First-principles data

Formula  Space group  Case  Functional  Remark  Result  experiment
Ni<sub>2</sub>Rh<sub>5</sub>  I4/mmm, tetragonal  neutral vacancy on the nickel sublattice, 35-atom cell, Rh-rich  PBEsol  -  formation energy 1.7 eV  -
Al<sub>2</sub>GaPSb<sub>2</sub>  Cm, monoclinic  neutral vacancy on the antimony sublattice, 30-atom cell, from the pure elements  LDA  doubtful: it includes the strain energy of another functional's geometry  formation energy 3.2 eV  -
BiGeTe<sub>3</sub>  P-31m, trigonal  sheet, 1 layer  evGW0@r2SCAN  -  calculated band gap 2.3 eV  -
S<sub>2</sub>Se<sub>2</sub>TaW  Cm, monoclinic  sheet, 1 layer  TM  -  calculated band gap 0.0 eV  -
2H beta-GaSe  -  substitutional rhodium on the selenium site, 1 in 16  HSE06+D3(BJ)  -  calculated widest gap near the Fermi level 1.225 eV; calculated gap between filled and empty levels 0.000 eV  undoped GaSe (P63/mmc): band gap = 2.0 eV
MnCo2Ge  Fm-3m  Zn substituting for Co, 1 in 16  PBEsol  -  density of states within about 0.4 eV of the Fermi level 0.417 states/eV per atom; spin polarisation near the Fermi level 52.79 %; net spin moment of the cell 39 μB; largest spin moment on one atom 3.008 μB  -
FeNi<sub>6</sub>Pt<sub>2</sub>(001)  C2/m, monoclinic  21.6 Å film  AM05  -  calculated band gap 0.0 eV  -
HfScZn<sub>2</sub>(110)  P4/mmm, tetragonal  4.6 Å film  r2SCAN+SOC  -  calculated band gap 0.0 eV  -
rocksaline MgMoN<sub>2</sub>  -  substitutional vanadium on the molybdenum site, 1 in 8  r²SCAN  doubtful  calculated widest gap near the Fermi level 0.571 eV  -
NiRh<sub>5</sub>Ta<sub>2</sub>  Pbam, orthorhombic  substitutional platinum on the nickel site, 1 in 4  r²SCAN  -  substitution energy -0.7 eV  -
Sn<sub>3</sub>Te<sub>10</sub>V<sub>2</sub>  C2/m, monoclinic  -  MACE-MPA-0 (machine-learned potential)  -  volume 30 Å³ per atom  -
HfZn<sub>8</sub>(100)  I4/mmm, tetragonal  8.3 Å film  HSE06  -  calculated band gap 0.0 eV  -
NbRh<sub>5</sub>(100)  Cmmm, orthorhombic  3.8 Å film  HISS  -  work function 4.8 eV  -
InGa3As3Sb  P3m1  Ge substituting for As (next to 3 Ga and 1 In), 1 in 12  HSE06  -  calculated widest gap near the Fermi level 0.244 eV; calculated gap between filled and empty levels 0.000 eV  -
Ag<sub>2</sub>Bi<sub>2</sub>O<sub>2</sub>SSe  P4mm, tetragonal  substitutional phosphorus on the sulfur site, 1 in 4  MACE-MPA-0+D3(BJ) (machine-learned potential)  -  substitution energy 1.6 eV  -
PuSb(001)  Fm-3m, cubic  12.3 Å film  r²SCAN  doubtful: the cell isn't fully relaxed  work function 4.2 eV  -
MnNa<sub>2</sub>Se<sub>4</sub>Zr  P2/m, monoclinic  neutral interstitial zirconium, 32-atom cell  r²SCAN  not the ground state  net spin moment of the cell 16.06 μB; largest spin moment on one atom 4.524 μB  -
Al<sub>2</sub>As<sub>5</sub>BIn<sub>2</sub>  Cm, monoclinic  -  HSE06  -  volume 23 Å³ per atom  -
NpO<sub>5</sub>Se  P2<sub>1</sub>/m, monoclinic  -  r2SCAN+D3(BJ)  -  volume 15 Å³ per atom  volume = 15.07 Å³/atom (296 K, diffraction)
Lu<sub>2</sub>MoO<sub>6</sub>(101)  I-42m, tetragonal  15.4 Å film  mBEEF  -  ionization energy 7.0 eV  -
Fe4CoNi15  P4/mmm  -  EAM (force field)  -  elastic constant C44 117.7 GPa; Poisson's ratio (Hill average) 0.308  -
Al<sub>3</sub>CuNi<sub>2</sub>  P2<sub>1</sub>/m, monoclinic  neutral copper antisite on the nickel site (site 1 of 2), 24-atom cell  TM  -  density of states within about 0.4 eV of the Fermi level 0.281 states/eV per atom  -
AsPdSr  Cmcm, orthorhombic  -  r²SCAN  doubtful  density of states within about 0.4 eV of the Fermi level 0.559 states/eV per atom  -
Ga<sub>6</sub>La<sub>2</sub>Ni(111)  Fm-3m, cubic  15.3 Å film  BEEF-vdW  doubtful: it includes the strain energy of another functional's geometry  surface energy 1.1 J/m²  -
KSnFBr2  P21/m  -  LDA  -  electron effective mass 0.52 electron masses  -
RbSbSr(100)  P4/nmm, tetragonal  14.0 Å film  HSE06  -  ionization energy 3.5 eV  -
As<sub>5</sub>B<sub>4</sub>In<sub>2</sub>Sb  Cm, monoclinic  -  vdW-DF-C09  -  density of states within about 0.4 eV of the Fermi level 0.279 states/eV per atom  -
AlLa<sub>2</sub>Ru<sub>2</sub>  Immm, orthorhombic  neutral vacancy on the ruthenium sublattice, 35-atom cell, from the pure elements  HSE06  doubtful: it includes the strain energy of another functional's geometry  formation energy 0.8 eV  -
Ir6Rh6Ti3Al  Fmm2  -  r²SCAN  -  density of states within about 0.4 eV of the Fermi level 0.782 states/eV per atom; energy of mixing from Ir3Rh3Al2 and Ir3Rh3Ti2 in the Pmmm structure -6.182 meV/atom  -
ordered Rb<sub>1.5</sub>Na<sub>0.5</sub>WO<sub>4</sub>  P-3m1, trigonal  substitutional chlorine on the oxygen site (2-fold site), 1 in 24  PBEsol  doubtful: differences from other cells or methods may come from unequal k-meshes, smearings or other settings  largest spin moment on one atom 0.254 μB  -
SnTi<sub>5</sub>(100)  Cmmm, orthorhombic  4.0 Å film  r²SCAN  -  surface energy 1.7 J/m²  -
U₂RhC₂ (001)  I4/mmm  18.5 Å thick film  PBEsol+SOC  doubtful  surface energy 2.3 J/m²  -